{"formula": "plutonium trihydride", "sg": "I4/mmm, No. 139", "xc": "r2SCAN", "cell volume per atom [Å3/atom]": 9}
{"formula": "lithium azide", "sg": "C2/m, No. 12", "xc": "r2SCAN+rVV10", "cell volume per atom [Å3/atom]": 10}
{"formula": "Pb₂GaNa", "sg": "P2/m, No. 10", "xc": "r2SCAN", "total magnetic moment per atom [μB/atom]": 0.0}
{"formula": "AgTe₂Br", "sg": "C2, No. 5", "xc": "r2SCAN+rVV10", "total magnetic moment per atom [μB/atom]": 0.0}
{"formula": "NaCuZrSe3", "sg": "Cmcm", "xc": "PBE", "cell volume per atom [Å3/atom]": 22}
{"formula": "cubic perovskite NiAgF₃", "case": "transition: Néel", "xc": "r2SCAN+U fit to orders, Monte Carlo", "Néel temperature T_N from a fit to the energies of magnetic orderings [K]": 216}
{"formula": "Cd₂Co₆Th₃Y₈", "sg": "Cm, No. 8", "xc": "PBE", "total magnetic moment per atom [μB/atom]": 0.0}
{"formula": "La3SiTe6", "sg": "P2/m", "xc": "r2SCAN", "total magnetic moment per atom [μB/atom]": 0.0}
{"formula": "K4BeP2", "sg": "I4/mmm", "xc": "r2SCAN+rVV10", "total magnetic moment per atom [μB/atom]": 0.0}
{"formula": "BiCeSrKO₆", "sg": "F-43m, No. 216", "xc": "DD-r2SCANH with spin-orbit coupling", "DD-r²SCANH E_g(min. direct) − E_g(fundamental) [eV]": 0.05}
{"formula": "Li3BN2", "sg": "I4/mmm", "xc": "r2SCAN+rVV10", "cell volume per atom [Å3/atom]": 10, "measured": "Li3BN2 (P42/mnm): volume 9.45 Å³/atom (diffraction)"}
{"formula": "GaInLi₂Te₄", "sg": "I-4, No. 82", "xc": "r2SCAN", "cell volume per atom [Å3/atom]": 32}
{"formula": "BiMn₂O₆P", "sg": "Cmcm, No. 63", "xc": "r2SCAN+U", "E_form [eV atom⁻¹]": -2.1}
{"formula": "NaEuIr4P4", "sg": "P4/mmm", "xc": "r2SCAN", "largest local moment [Bohr magnetons]": 6.85, "net magnetization [T]": 0.48, "Fermi-level spin polarization magnitude [%]": 15, "energy by which FM order is favored over the best competing order [meV per magnetic atom]": 0.0}
{"formula": "FeNaOF₂", "sg": "Pna2₁, No. 33", "xc": "r2SCAN+U", "cell volume per atom [Å3/atom]": 11}
{"formula": "VNbO₅", "sg": "Cm, No. 8", "xc": "r2SCAN", "E_form [eV atom⁻¹]": -2.6}